Computed values

[TPSS] CuAu-ordered GaAlN2 [P-4m2]: average volume per atom = 11.1 Å3/atom
[PBEsol] InB₃N₄ [P4̄3m]: static dielectric constant κ = 13.2
[PBEsol] B2 ScZn [Pm-3m]: density of states within about 0.2 eV of the Fermi energy = 0.960 states/eV per atom, mean Fermi velocity ⟨v_F⟩ = 3.355 10⁵ m/s, VRH shear modulus G = 47.80 GPa, Young's modulus (Voigt–Reuss–Hill average) = 120.5 GPa, elastic stiffness constant C11 = 117.4 GPa, elastic stiffness constant C12 = 66.76 GPa
[PET-OMAD-S (machine-learned potential)] intermetallic LaAgPb₂ [P4/nmm]: compression modulus = 51 GPa
[PBEsol] TiRhNiAl [P4mm]: E_f = -0.73 eV atom⁻¹
[PET-OMAD-S (machine-learned potential)] ordered Mg₀.₅Zn₀.₅Te [P4̄m2], +1% equibiaxial strain in (001): average volume per atom = 30.8 Å3/atom
[LDA] intermetallic PtAg [P4/mmm]: calculated electronic band gap = 0.00 eV
[PET-MAD-S 1.6 (machine-learned potential)] intermetallic Ru₂RhPt [P4mm]: average volume per atom = 14.0 Å3/atom
[PBEsol] barium trisulfide [P4̄2₁m]: Debye temperature derived from elastic moduli = 289.5 K
[PBE] CsCl-type BePd: average volume per atom = 11.3 Å3/atom [observed: volume 11.13 Å³/atom (diffraction)]
[LDA] delafossite CuGaO2 [R-3m], +2.4% uniaxial strain along [0001]: average volume per atom = 10.8 Å3/atom [observed: unstrained CuGaO2 (R-3m): volume 11.32 Å³/atom (diffraction)]
[LDA] Al3S2 [R32]: average volume per atom = 23.4 Å3/atom
[PET-OMAD-S (machine-learned potential)] pyrite-type osmium ditelluride: speed of sound (longitudinal, polycrystalline) = 4.641 km/s, S-wave velocity of the polycrystalline material = 2.700 km/s, Debye temperature derived from elastic moduli = 318.2 K
[PBEsol] silicon carbide [P3m1]: density = 3.096 g/cc, ⟨d_NN⟩ = 1.797 Å, unit-cell edge length a = 3.083 Å, c = 7.836 Å, average of the 4 shortest interatomic distances from the C site = 1.847 Å [observed: SiC (4-layer polytype, P63mc): density 3.2 g/cm³ (ceramic, sintered, mixed 4H/6H, powder with 1.69 wt% O)]
[rev-vdW-DF2] rhodium [Fm3̄m]: density of states within about 0.4 eV of the Fermi energy = 1.431 states/eV per atom
[RPBE] ordered Al₀.₂₅In₀.₇₅P [P4̄3m] (remark: doubtful: it includes the strain energy of another functional's geometry): mixing energy relative to InP and AlP in the F4̄3m structure = 12.13 meV atom⁻¹
[PBEsol+D3(BJ)] InAl2P3 [P3m1]: average volume per atom = 21.5 Å3/atom
[PBEsol] Y₄BiAs₃ (yttrium bismuth arsenide) [Pm3̄m]: S-wave velocity of the polycrystalline material = 2.738 km/s, Debye temperature derived from elastic moduli = 307.2 K
[PET-MAD-S 1.6 (machine-learned potential)] lithium borocarbide [P6₃/mmc] (remark: without LO-TO splitting): highest optical phonon frequency at Γ = 1060 cm⁻¹ [observed: highest zone-centre phonon 1174 cm⁻¹ (hexagonal layered, powder, 300 K, infrared reflectivity with oscillator fit)]
[PBE] Mg₃NF₃ [Pm3̄m] (remark: without LO-TO splitting): highest optical phonon frequency at Γ = 559 cm⁻¹
[revPBE] rock salt tantalum carbide [Fm3̄m], +1% equibiaxial strain in (001): average volume per atom = 11.5 Å3/atom [observed: unstrained TaC (Fm-3m): volume 11.04 Å³/atom (diffraction)]
[PBEsol+D3] hexagonal lanthanum oxysulfide: directional harmonic mean hole mass ⟨1/m_h*⟩⁻¹ = 1.566 m0
[PBE] ordered CuI₀.₅Cl₀.₅ [P4̄m2] (remark: doubtful: the cell and its end members may not have kept one structure): mixing energy relative to CuI and CuCl in the F4̄3m structure = 23.79 meV atom⁻¹
[LDA] rock-salt ZrC [Fm-3m], +1.5% biaxial strain in the (001) plane: calculated electronic band gap = 0.00 eV
[MACE-MPA-0 (machine-learned potential)] TiMoN (titanium molybdenum nitride) [I4₁md]: elastic stiffness constant C44 = 100.3 GPa, VRH Poisson's ratio = 0.325, speed of sound (longitudinal, polycrystalline) = 7.065 km/s, S-wave velocity of the polycrystalline material = 3.596 km/s, Debye temperature derived from elastic moduli = 521.8 K
[PET-OMat-S (machine-learned potential)] Ga₂AlP₂Sb [I4̄m2]: average volume per atom = 23.6 Å3/atom
[PBEsol] intermetallic LaPb₃ [Pm3̄m], under 8 GPa: unit-cell edge length a = 4.702 Å, density = 12.15 g/cc, ⟨d_NN⟩ = 3.325 Å, smallest first-neighbour distance of lead = 3.325 Å, maximum distance from Pb to its first-shell neighbors = 3.325 Å, volume change = -10.62 % [observed: LaPb3 (L1_2, Pm-3m) at ambient pressure: a = 4.902 Å]
[PBEsol] cubic BaF2 [Fm-3m], at 12 GPa: compression modulus = 116 GPa [observed: BaF2 (fluorite, Fm-3m) at ambient pressure: bulk modulus 55.52 GPa (single crystal, 295 K, adiabatic, from single-crystal constants, ultrasonic pulse)]
[HSE06] alpha-lithium oxide, +1% equibiaxial strain in (001): calculated electronic band gap = 6.58 eV [observed: unstrained Li2O (Fm-3m): band gap 8.0 eV]
[r2SCAN] antifluorite rubidium selenide [Fm3̄m], -0.75% equibiaxial strain in (001): calculated electronic band gap = 2.21 eV
[PET-OMat-S (machine-learned potential)] intermetallic CuAl [P6̄m2]: average volume per atom = 13.5 Å3/atom [observed: CuAl (C2/m): volume 14.03 Å³/atom (diffraction)]
[LAK] SnW₃O₈ (tin tungsten oxide) [Immm] (remark: doubtful: it includes the strain energy of another functional's geometry): mixing energy relative to SnO₂ and WO₂ in the P42/mnm structure = 93.66 meV atom⁻¹